Computed values

| Compound | Symmetry | System | Method | Result | observed |
|---|---|---|---|---|---|
| ordered Sn₀.₂Si₀.₈C | P3m1, no. 156 | - | HSE03 | calculated largest energy gap near the Fermi level 1.317 eV; calculated energy of the lowest unoccupied state relative to the highest occupied state 1.317 eV | - |
| CdHgS₃Zn | P3m1, no. 156 | manganese-on-zinc substitution (Mn_Zn), (0001) biaxial strain ε_∥ = +2% (ordered-cell indexing), 1 of 4 sublattice sites | HSE | calculated largest energy gap near the Fermi level 1.432 eV; calculated energy of the lowest unoccupied state relative to the highest occupied state 1.432 eV; net spin magnetic moment per cell 5 Bohr magnetons; largest local magnetic moment (spin contribution) 4.479 Bohr magnetons | - |
| H₂O₂Zn | - | isolated sheet | r²SCAN | calculated largest energy gap near the Fermi level 3.012 eV; calculated energy of the lowest unoccupied state relative to the highest occupied state 3.012 eV | - |
| ZrSi5C6 | R3 | - | GGA-PBEsol | calculated largest energy gap near the Fermi level 1.008 eV; calculated energy of the lowest unoccupied state relative to the highest occupied state 1.008 eV | - |
| willemite-II silicon nitride | - | - | HSE | calculated largest energy gap near the Fermi level 5.534 eV; calculated energy of the lowest unoccupied state relative to the highest occupied state 5.534 eV | Si3N4 (amorphous): band gap = 5.0 eV (approximate value) |
| silicon carbide | Cmc2₁, no. 36 | boron-on-carbon substitution (B_C) (site 1 of 2), +2% biaxial strain in the (112̄0) plane, 1/16 doping | TPSS | calculated largest energy gap near the Fermi level 1.261 eV; calculated energy of the lowest unoccupied state relative to the highest occupied state 0.000 eV | undoped SiC (α, P63mc): band gap = 3.02 eV (indirect) |
| Sb₂SeTe₂ | P1, no. 1 | neutral oxygen interstitial (Oᵢ), supercell of 30 atoms | r2SCAN+D3(BJ) | calculated largest energy gap near the Fermi level 0.373 eV; calculated energy of the lowest unoccupied state relative to the highest occupied state 0.373 eV | undoped Sb2SeTe2 (alloy, R-3m): band gap = 0.38 eV (4.2 K, infrared transmission) |
| C₆Si₅Sn | P3m1, no. 156 | neutral silicon-on-carbon antisite (Si_C) (site 5 of 6), supercell of 48 atoms | HSE06@PBE | calculated largest energy gap near the Fermi level 1.049 eV; calculated energy of the lowest unoccupied state relative to the highest occupied state 1.049 eV | - |